As measured, GaTe (C2/m) has a volume of 29.94 Å³/atom (diffraction).
Q: What does PBE+D3(BJ) give for h-gallium(II) telluride?
A: The cell volume per atom is 29.9 Å³ per atom.

Task: estimate the r2SCAN meta-GGA result for Pt3In2 (P63/mmc) (remark: doubtful: it includes the strain energy of another functional's geometry).
Answer: E_form -0.58 eV per atom

Q: What does r2SCAN meta-GGA give for a neutral vacancy on the B sublattice (V_B) (site 3 of 4) in ordered W0.5Mo0.5B2 (R3m) (24-atom supercell, referenced to the pure elements) (remark: doubtful: it includes the strain energy of another functional's geometry)?
A: The defect formation energy is 0.00 eV.

Task: estimate the DFT-LDA result for the (110) ordered Sn0.5Ge0.5 surface (F-43m) (H-terminated 8.6 Å slab).
Answer: computed VBM–CBM gap 0.89 eV

Task: estimate the vdW-DF result for a neutral In antisite on the P site (In_P) in B1 indium(III) phosphide (32 atoms/cell).
Answer: density of states within about 0.4 eV of the Fermi energy 0.383 states/eV per atom

Task: estimate the DFT (PBE) result for ScGa3O6 (R3).
Answer: D_calc 5.496 g/cm^3, average distance from each atom to its closest neighbor 1.967 Å, length of lattice vector a 5.142 Å, c-axis lattice parameter 13.86 Å and average distance between Ga and its 6 nearest neighbours 2.041 Å

Task: estimate the r2SCAN meta-GGA result for ordered Ta0.5Nb0.5P (Imm2) (remark: doubtful: it includes the strain energy of another functional's geometry).
Answer: E_form -1.07 eV per atom

Task: estimate the DFT (PBEsol) result for AgCuAl2 (R3m).
Answer: computed VBM–CBM gap 0.00 eV

Q: What does DFT (PBEsol) give for an ultrathin sheet of GeC (germanium carbide)?
A: The electron affinity χ is 2.83 eV.

Q: What does WC give for ordered ZnS0.4Se0.4Te0.2 (I-4m2)?
A: The computed widest gap in the density of states around EF is 1.277 eV and the computed E_LUMO − E_HOMO is 1.277 eV.

Q: What does LAK give for the (001) cristobalite-type germanium oxide surface (P41212) (film 7.3 angstroms in thickness)?
A: The valence band maximum below the vacuum level is 8.49 eV.

Q: What does DFT (PBE) give for the (110) surface plane of CrNbO4 (chromium orthoniobate) (I41md) (film 7.0 angstroms in thickness)?
A: The surface energy is 0.93 J m-2.

Q: What does DFT (PBEsol) give for the (10-10) 2H-gallium(III) antimonide surface (film 14.9 angstroms in thickness)?
A: The surface energy is 0.48 J m-2.

Task: estimate the DFT (PBE) result for the (0001) corundum-type gallia surface (film 4.5 angstroms in thickness).
Answer: surface energy 1.00 J m-2

Q: What does DFT (PBE) give for the (11-20) surface of 15R-ZnS (R3m) (7.7 Å film)?
A: The average distance from each atom to its closest neighbor is 2.292 Å, the height difference between the highest and lowest nuclei in the film is 6.106 Å and the minimum interatomic distance is 2.266 Å.

Q: What does HSE06@PBE give for the (001) GaAlS3 surface (C2/m) (film 13.8 angstroms in thickness)?
A: The electron affinity χ is 4.82 eV.

Q: What does PW91 give for NbMoN2 (Pmm2)?
A: The density of states within about 0.4 eV of the Fermi energy is 0.398 states/eV per atom.

Q: What does r2SCAN meta-GGA give for Pb substituting for Na in Na2PtH6 (Fm-3m) (1 in 8) (remark: doubtful)?
A: The total magnetic moment per cell is 0.333 μ_B and the largest local spin magnetic moment μ_spin is 0.024 μ_B.

Task: estimate the r²SCAN+rVV10 result for Sb incorporated on the Se sublattice (Sb_Se) in ordered W0.25Mo0.75Se0.5Te1.5 (Imm2) (1 in every 4 substituted) (remark: doubtful: it includes the strain energy of another functional's geometry).
Answer: energy of substitution 1.78 eV

Q: What does r²SCAN+rVV10 give for a neutral Bi antisite on the S site (Bi_S) in KBiS2 (potassium bismuth disulfide) (R-3m) (28 atoms/cell)?
A: The total magnetic moment per cell is 1 μ_B and the largest local spin magnetic moment μ_spin is 0.244 μ_B.

Q: What does DFT-LDA give for Pt10In2AsP (Pmmm)?
A: The density of states within about 0.4 eV of the Fermi energy is 0.225 states/eV per atom.

Task: estimate the r2SCAN meta-GGA result for the (11-20) ordered NiP0.5As0.5 surface (P-6m2) (film 8.7 angstroms in thickness).
Answer: density of states within about 0.2 eV of the Fermi energy 0.486 states/eV per atom

Q: What does r2SCAN meta-GGA give for the (100) surface of CoNiGeSi (P21) (4.6 Å film)?
A: The density of states within about 0.2 eV of the Fermi energy is 0.591 states/eV per atom.

Task: estimate the DFT (PBE) result for the (110) LiPd2Sb surface (Fm-3m) (film 11.3 angstroms in thickness).
Answer: average distance from each atom to its closest neighbor 2.686 Å, height difference between the highest and lowest nuclei in the film 9.204 Å and minimum interatomic distance 2.592 Å

Task: estimate the DFT (PBEsol) result for the (010) surface of InSn (C2/m) (11.5 Å film).
Answer: density of states within about 0.2 eV of the Fermi energy 0.414 states/eV per atom

Q: What does SevenNet-0 (machine-learned potential) give for a neutral Pd antisite on the Cd site (Pd_Cd) in Li2CdPd (Fm-3m) (32-atom supercell, referenced to the pure elements)?
A: The defect formation energy is -0.07 eV.

When CsVBr3 (P63/mmc) is measured, the ordered moment is 1.87 μB (for V, neutron diffraction).
Task: estimate the SCAN result for CsVBr3 (P63/mmc) (remark: not the ground state).
Answer: largest local spin magnetic moment μ_spin 2.636 μ_B

Task: estimate the DFT (PBE) result for the (0001) 4H-copper surface (film 10.4 angstroms in thickness) (remark: doubtful).
Answer: density of states within about 0.2 eV of the Fermi energy 0.331 states/eV per atom

Task: estimate the DFT (PBE) result for the (100) surface of BaPtSi3 (I4mm) (4.4 Å film).
Answer: density of states within about 0.2 eV of the Fermi energy 0.547 states/eV per atom

Q: What does DFT-LDA give for a sheet of r-BN (R3m) (1 layer)?
A: The reciprocal of the direction-averaged inverse hole effective mass is 0.615 m0.

Task: estimate the DFT (PBE) result for the (11-20) Ga2AlP2As surface (P3m1) (film 7.8 angstroms in thickness).
Answer: valence band maximum below the vacuum level 5.37 eV

Task: estimate the DFT (PBEsol) result for C incorporated on the N sublattice (C_N) (next to 3 Si) in ordered Ge1.5Si1.5N4 (P-6) (1 in every 16 substituted).
Answer: energy of substitution 3.79 eV